First-principles data

Crystal  Symmetry  Case  Method  Remark  Result  measured
Co2B  I4/mcm  biaxially strained by +3% in the (001) plane  SevenNet-0 (machine-learned potential)  -  average volume per atom 8.9 Å^3/atom  unstrained Co2B (I4/mcm): volume = 8.85 Å³/atom (diffraction)
Ru7Rh2Pt5  P3m1  biaxially strained by +1.6% in the (10-10) plane  PBEsol  -  average volume per atom 14.3 Å^3/atom  -
ZnSnO2  P4mm  -  r2SCAN+D3(BJ)  doubtful  harmonic mean of the directional hole effective masses 1.079 m_0  -
BiSbSeTe2  -  sheet, +2% biaxial strain in its plane  PBE  -  strain energy 5.485 meV per atom; mean in-plane stress (σxx + σyy)/2 (negative in compression) 1.300 N/m  -
ZrMoN2  P-3m1  -  LDA  -  formation enthalpy -1.48 eV per atom  -
rock-salt SrTe  Fm-3m  -  SevenNet-0 (machine-learned potential)  -  average volume per atom 38.1 Å^3/atom  -
Cd2SSe  P4/mmm  uniaxial strain ∥ [001]: -0.8%  PBEsol+D3  -  average volume per atom 20.8 Å^3/atom  -
InGa2SbBi2  P3m1  -  vdW-DF-cx  -  average volume per atom 33.8 Å^3/atom  -
SnGeTe4  P-3m1  -  rVV10  without LO-TO splitting  highest optical phonon frequency at Γ 133 cm-1  -
BaSrHf2O6  P4/mmm  P4/mmm ordering, 67% unlike pairs  PET-OMat-S (machine-learned potential)  -  total energy with respect to the P4/mmm configuration with 33% unlike-atom pairs 1.990 meV per atom  -
Al3InN4  Cm  uniaxial strain ∥ [010]: -0.75%  HSE06@PBE  -  calculated smallest direct gap 3.465 eV  -
Pb2TeS  R-3m  -  LDA  -  average volume per atom 29.0 Å^3/atom  -